Computed values

Compound & Space group & Case & Theory & Remark & Result & expt. \\
\hline
InSr$_5$Ge$_2$ & Fmmm & neutral germanium on the indium site, 32-atom cell, from the pure elements & r²SCAN+D3(BJ)-ATM & - & E$_f$ -0.46 eV & - \\
GaAlNa$_4$F$_{10}$ & C2/m & - & HSE06 & - & mixing energy relative to Na$_2$AlF$_5$ and Na$_2$GaF$_5$ in the Immm structure 0.553 meV atom⁻¹ & - \\
GaCuCl$_2$I$_2$ & P1 & neutral iodine vacancy (site 2 of 2), 36-atom cell, from the pure elements & PBEsol & - & E$_f$ 2.29 eV & - \\
VTaTi$_2$O$_8$ & Imm2 & - & LDA & doubtful: it includes the strain energy of another functional's geometry & formation energy from the elements -3.26 eV atom⁻¹ & - \\
In$_3$NP$_2$ & P3m1 & neutral nitrogen vacancy (site 2 of 2), 36-atom cell & mBEEF & - & total magnetic moment per cell 1 μB; largest atomic spin magnetic moment 0.096 μB & - \\
(101) Cu$_6$Pt surface & I4/mmm & 8.0 Å film & r2SCAN & - & calculated bandgap energy 0.00 eV & - \\
(110) BeGeSb$_2$ surface & I$\bar{4}$2d & 4.1 Å film & r²SCAN+D3(BJ) & - & calculated minimum vertical band gap 1.047 eV & - \\
(110) InZnZr$_2$ surface & Pmmm & 9.9 Å film & r2SCAN & - & surface energy γ 1.50 J m⁻² & - \\
Cu2V2O7 & Fdd2 & - & HISS & not the ground state & largest atomic spin magnetic moment 0.802 μB & ordered moment 0.84 μB (for Cu, 5 K, neutron powder diffraction) \\
(100) CrBO$_4$ surface & I$\bar{4}$ & 4.6 Å film & HSE06 & - & total magnetic moment per atom 0.17 μB per atom & - \\
Bi$_2$ScNaO$_6$ & R3 & - & PBEsol & - & calculated ε(lowest unoccupied) − ε(highest occupied) 0.743 eV & - \\
(010) HgAg$_2$SiS$_3$Te surface & Cm & 11.9 Å film & LAK & - & EA 4.54 eV & - \\